Simulation summary

With DFT-r2SCAN, we obtain for Lu3Mg2GaGe2O12 (I41/acd) a shear modulus of 87 GPa and a Young's modulus of 221 GPa.
With DFT-r2SCAN, we obtain for the (116) face of TiPt5Si (I4/mmm) a surface energy of 1.87 J/m².
With DFT-r2SCAN, we obtain for Ra4ThO6 (R-3c) a bulk modulus of 66 GPa.
Calculations on YTiSi (P4/nmm) with DFT-r2SCAN yield an energy of formation of -0.74 eV per atom.
Calculations on KVN2 (R3) with DFT-r2SCAN yield a density of 2.80 g/cm³, an energy above competing phases of 117 meV/atom and a cohesive energy of 4.61 eV/atom.
Calculations on the (001) face of Ti4N5 (I4/m) with DFT-r2SCAN (remark: on (001), with the saddle 0.10 eV below the gas) yield a barrier to splitting gaseous NH3 in r2SCAN of 0.00 eV.
With DFT-PBEsol, we obtain for Y2Pd (Pnma) a volume of 24.4 Å³ per atom.
Calculations on gamma-CuI (face: (0 0 1)) with r2SCAN+rVV10 yield a surface energy of the lowest termination of (001) of 0.23 J/m².
Calculations on hcp Cd with r2SCAN+rVV10 yield a net moment of 0.00 μB per atom.
With r2SCAN+rVV10, we obtain for LaCuTe2 (Pnma) a volume of 31.2 Å³ per atom.
With DFT-r2SCAN, we obtain for K3La2Cd4As3Se4 (P-3m1) an energy of formation of -1.23 eV per atom.
With DFT-r2SCAN, we obtain for the (11-2) face of Gd2Th2UO10 (C2/m) an ionization potential of 6.38 eV.
With DFT-r2SCAN, we obtain for MnFe3GeTe2 (P63/mmc) a bulk modulus of 71 GPa.
With DFT-r2SCAN, we obtain for the (001) face of RhPdAuIn2 (P2/m) (remark: on the PdIn side of (001), next to Pd) a barrier to splitting gaseous H2 in r2SCAN of 0.75 eV and a transition-state energy for splitting H2 in r2SCAN of 0.75 eV.
With DFT-r2SCAN, we obtain for the (112) face of ScAl2Ge (I4/mmm) a surface energy of 1.18 J/m².
Calculations on Ni3Cu2Be4In (P4/nmm) with DFT-r2SCAN yield a calculated band gap of 0.00 eV.
Experiment gives FeB (FeB type, Pnma) a saturation moment per atom of 0.56 μB (bulk magnetic measurements). With DFT-r2SCAN, we obtain for FeB (Cmcm) a net moment of 0.96 μB per atom.
Calculations on V5B12 (C2/m) with DFT-r2SCAN yield a density of 4.85 g/cm³, an energy above competing phases of 29 meV/atom, a cohesive energy of 6.40 eV/atom and a states at Fermi level of 0.32 per eV per atom.
With DFT-r2SCAN, we obtain for NiPdCuIn (Pmmm) a density of 10.10 g/cm³, an energy above competing phases of 71 meV/atom, a cohesive energy of 3.98 eV/atom and a states at Fermi level of 0.26 per eV per atom.
Calculations on Zr3CN2 (I4/mmm) with DFT-r2SCAN yield a net moment of 0.00 μB per atom.
Calculations on SrIF (P4/nmm) with r2SCAN+U, scaled to measurement yield an energy of Mn²⁺'s emission from r2SCAN+U of 1.97 eV.
With DFT-HSE06, we obtain for TiGe2O6 (C2/c) an energy of formation of -2.17 eV per atom.
With DFT-r2SCAN, we obtain for NaSr14B5N15 (P4/m) (remark: the magnetic order is undecided) a largest atomic moment of 0.21 μB, a magnetisation of 0.02 T, a size of the spin polarisation at Fermi level of 98 % and a lead of parallel spins over the best other order of 0.0 meV per magnetic atom.
Calculations on Ag6GaGe9As12 (I-4) with DFT-r2SCAN yield a density of 6.11 g/cm³, an energy above competing phases of 39 meV/atom, a cohesive energy of 3.23 eV/atom and a states at Fermi level of 0.14 per eV per atom.
Measurements on NiTe2 (P-3m1) find a volume of 22.94 Å³/atom (diffraction). Calculations on 1T-NiTe2 (P-3m1) with DFT-r2SCAN yield a volume of 23.4 Å³ per atom.
With DFT-r2SCAN, we obtain for K6Na3Al3H4F14 (Immm) an energy of formation of -2.77 eV per atom.
Calculations on TiVRe10N6 (P-6m2) with DFT-r2SCAN yield a bulk modulus of 395 GPa.
With DFT-HSE06, we obtain for ordered Sn0.1Si0.9 (Cc) a calculated least direct gap of 1.23 eV and a calculated band gap with spin-orbit coupling of 1.00 eV.
With DFT-HSE06, we obtain for ZnAlPSe (R3m) a calculated band gap of 2.55 eV.
With band alignment in G0W0 (on r2SCAN's bands), we obtain for the (100) surface of Pt4Br7F9 (P1) (remark: from the mean of two unlike faces) an ionisation energy by G0W0 of 9.11 eV and an electron affinity by G0W0 at the most stable face of 6.14 eV.
Calculations on Sm2Zr2O7 (Fd-3m) with DFT-HSE06 (remark: 4f levels left out) yield a calculated band gap of 4.83 eV.
With DFT-HSE06, we obtain for Ta2MoO8 (Cmcm) a calculated band gap of 2.50 eV.